Calculations on orthorhombic Ta₃W₃Mo₂ (space group Immm, no. 71) (+1.2% axial strain in the [001] direction) with r²SCAN yield a density of states within about 0.2 eV of the Fermi energy of 0.474 states/eV per atom, a total energy per atom referenced to zero strain of 2.237 meV per atom and a longitudinal stress in uniaxial tension (+) or compression (−) of 3.495 GPa. Calculations on trigonal Zr₄Si₂CN (space group P3̄m1, no. 164) with r²SCAN yield a density of states within about 0.2 eV of the Fermi energy of 0.363 states/eV per atom, a Voigt–Reuss–Hill shear modulus of 98.49 GPa, a Hill-averaged Young's modulus of 246.5 GPa, an elastic constant C11 of 264.8 GPa, an elastic constant C12 of 93.29 GPa and an elastic constant C13 of 120.7 GPa. Calculations on trigonal HfPtS₃Te (space group P3m1, no. 156) (+1.5% axial strain in the [0001] direction) with r2SCAN+rVV10 yield an electron effective mass m* of 0.65 m₀. With r2SCAN+D3(BJ), we obtain for tetragonal BaIn₂O₄ (space group I4/mmm, no. 139) a volume of 14.7 Å^3/atom. Measurements on BaIn2O4 (P21/c) find a volume of 14.68 Å³/atom (diffraction). Calculations on β-tridymite silicon(IV) oxide with rSCAN yield an electron effective mass m* of 0.59 m₀. Experimentally, SiO2 (amorphous) has an electron mass of 0.5 m_e (film, tunnelling effective mass, thermally grown thin oxide, Fowler-Nordheim tunnelling). Calculations on trigonal InAlNSb (space group P3m1, no. 156) with r²SCAN yield an optical reflectance for 589 nm light of 21.68 %, an index of refraction at 589 nm of 2.724, a 589 nm extinction coefficient of 0.212, an index of refraction at 193 nm of 1.911 and a 193 nm extinction coefficient of 2.173. With PBEsol+DMFT, we obtain for hexagonal ZnZrPd₂ (space group P6₃/mmc, no. 194) (in the MgZrPd₂ lattice) a highest long-lived on-site d-electron moment in the paramagnetic (PM) phase of 0.006 μ_B, a maximum instantaneous local moment of a d shell of 0.705 μ_B and a quasiparticle mass renormalization of 1.005. Calculations on monoclinic SrCd₂YTe₄ (space group P2/m, no. 10) with MACE-MPA-0 (machine-learned potential) yield a Voigt–Reuss–Hill shear modulus of 12.65 GPa, a Hill-averaged Young's modulus of 33.88 GPa, a VRH Poisson's ratio of 0.340, a speed of sound (longitudinal, polycrystalline) of 3.003 km s⁻¹, a polycrystalline transverse sound velocity of 1.481 km s⁻¹ and a Debye temperature (elastic) of 154.6 K. With PET-OMAD-S (machine-learned potential), we obtain for cubic Ni₄AgSe₈ (space group F4̄3m, no. 216) (+2.4% axial strain in the [111] direction) a volume of 19.7 Å^3/atom. With optPBE-vdW, we obtain for orthorhombic LaRu₂Si (space group Cmcm, no. 63) a theoretical band gap of 0.00 eV. Calculations on orthorhombic W₄ReMo₃Sn₄ (space group Amm2, no. 38) (under biaxial strain of +0.75% in the (100) plane) with PET-MAD-S 1.6 (machine-learned potential) yield a volume of 18.9 Å^3/atom. Calculations on tetragonal Ti₃NbAl₂ (space group P4/mmm, no. 123) with LDA yield a density of states within about 0.2 eV of the Fermi energy of 0.804 states/eV per atom.